Simulation summary

Within DFT (LDA), trigonal CsGaCdBr6 (P312) is found to have a V/N of 34.4 Å3/atom.
Within DFT-PBEsol, rhombohedral B4P2AsSb (R3m) is found to have a V/N of 13.6 Å3/atom.
orthorhombic TiS3 (Cmcm) (+0.75% biaxial strain in the (010) plane) was studied in GFN1-xTB (tight binding) (remark: doubtful: it relaxed to a cell whose proportions differ from the given one's by over 8%), where its V/N equals 16.4 Å3/atom. Experimentally, unstrained TiS3 (P21/m) has a volume of 18.12 Å³/atom (293 K, diffraction).
Within DFT-PBEsol, tetragonal LaAg4Si2 (I4/mmm) is found to have a V/N of 18.5 Å3/atom.
monoclinic Na3Ag2AuF6 (C2/m) (-1.6% biaxial strain in the (001) plane) was studied in rev-vdW-DF2, where its V/N equals 15.2 Å3/atom.
tetragonal KCoO2 (P4/nmm) (+2% biaxial strain in the (001) plane) was studied in DFT-PBEsol (remark: not the ground state), where its V/N equals 14.5 Å3/atom. When unstrained KCoO2 (P4/nmm) is measured, the volume is 14.36 Å³/atom (diffraction).
rhombohedral Ga5NAs4 (R3m) was studied in PET-OMAD-S (machine-learned potential), where its V/N equals 20.3 Å3/atom.
Within DFT-PBEsol, trigonal LiHgBiF6 (P3) is found to have a V/N of 12.2 Å3/atom.